rutile VO2 (space group P42/mnm), +1% biaxial strain in the (001) plane; DFT-PBEsol (remark: doubtful); atomic volume: 9.7 Å^3/atom; vs expt.: unstrained VO2 (P42/mnm): volume = 9.77 Å³/atom (diffraction)